- CaWO4 (calcium tungsten oxide) [C2/c], Hf dopant on a Ca site, 1/4 substitution: HSE06 hybrid DFT calculated largest eigenvalue gap in the neighborhood of the Fermi level 2.937 eV, calculated HOMO-LUMO gap 0.444 eV, net spin magnetization integrated over the cell 2 μB, largest on-site spin moment 0.794 μB
- Sr2GeO4 [Ama2], Ba substituting for Sr (15-fold site), 1 in 8: GW (G0W0@r²SCAN) calculated largest eigenvalue gap in the neighborhood of the Fermi level 5.359 eV, calculated HOMO-LUMO gap 5.359 eV
- 1T-hafnium diselenide [P-3m1]: DFT-LDA calculated largest eigenvalue gap in the neighborhood of the Fermi level 0.417 eV, calculated HOMO-LUMO gap 0.417 eV; vs measured: band gap = 1.13 eV (1T octahedral layered)
- orthorhombic perovskite scandium aluminate, Se dopant on an O site (site 2 of 2), 1/24 substitution: PBEsol+D3(BJ)-ATM calculated largest eigenvalue gap in the neighborhood of the Fermi level 3.617 eV, calculated HOMO-LUMO gap 3.617 eV
- Sc5In3N8 [Amm2]: v2-sregTM calculated largest eigenvalue gap in the neighborhood of the Fermi level 1.283 eV, calculated HOMO-LUMO gap 1.283 eV
- InGa3PAs3 [P1]: HSE06 hybrid DFT calculated largest eigenvalue gap in the neighborhood of the Fermi level 1.025 eV, calculated HOMO-LUMO gap 1.025 eV
- HfZr2TiO8 [C2/m]: vdW-DF3-opt2 calculated largest eigenvalue gap in the neighborhood of the Fermi level 2.592 eV, calculated HOMO-LUMO gap 2.592 eV
- 2H-molybdenum disulphide [P6_3/mmc]: RS-DDH calculated largest eigenvalue gap in the neighborhood of the Fermi level 1.335 eV, calculated HOMO-LUMO gap 1.335 eV